Within r²SCAN+rVV10, Cd6InSb4I3 in I-4m2 is found to have a volume per atom of 36.6 Å³/atom.
Within DFT (r2SCAN), zincblende GeSi (carriers: holes, per-atom: 0.1) is found to have a r2SCAN T_c for p-type doping of 0.1 holes per atom of 0.2 K, a superconducting T_c from an anisotropic r2SCAN calculation at a hole concentration of 0.1 per atom of 0.2 K, an electron-phonon coupling strength calculated with r2SCAN at a hole concentration of 0.1 per atom of 0.33 and an ω_log (r2SCAN, 0.1 holes/atom) of 24.8 meV.
orthorhombic Ba₂Sc₂O₅ in Pbam was studied in DFT (r2SCAN) (remark: without LO-TO splitting), where its maximum zone-center phonon frequency (no LO-TO splitting) equals 725 cm^-1.
Within DFT (PBEsol), a (211)-oriented cubic Mo₆IrSi surface in Pm3̄ is found to have a workfunction of 4.38 eV.
Within r²SCAN+rVV10, monoclinic AlNOF₄ in Pc is found to have a volume per atom of 11.0 Å³/atom.
Within r²SCANh, Sr2MgZn(CN2)4 in Pban is found to have a calculated fundamental gap including spin–orbit effects of 4.93 eV, a density of 3.40 g cm⁻³ and an E_hull (compound itself excluded from the hull) of 61 meV per atom.
When La4Ga6O15 (Ima2) is measured, the volume is 13.54 Å³/atom (293 K, diffraction). orthorhombic La₄Ga₆O₁₅ in Ima2 was studied in DFT (r2SCAN), where its volume per atom equals 13.6 Å³/atom.
tetragonal ScCoGa₂Al₁₁ in P4mm was studied in DFT (PBEsol), where its volume per atom equals 16.0 Å³/atom.
Within r²SCAN+rVV10, monoclinic Cd₄InGaAs₂S₄ in Cm is found to have a volume per atom of 25.1 Å³/atom.
Within r²SCAN, of the electrons alone, at long wavelengths, monoclinic GeSi₂O₆ in C2 is found to have a Δn of 0.010 and a n of 1.600.
a (110)-oriented cubic Mg₄B₆O₁₃ surface in I4̄3m was studied in DFT (r2SCAN) (remark: may be polar), where its E_surf equals 1.90 J m⁻².
trigonal Ga₅As₅H₅I₂BrCl₂ in P3m1 was studied in r²SCAN with independent particles and HSE06's gap, where absorption reaches 1 per μm (remark: 0.37 eV above the gap), where its E(α = 1 μm⁻¹) equals 1.78 eV.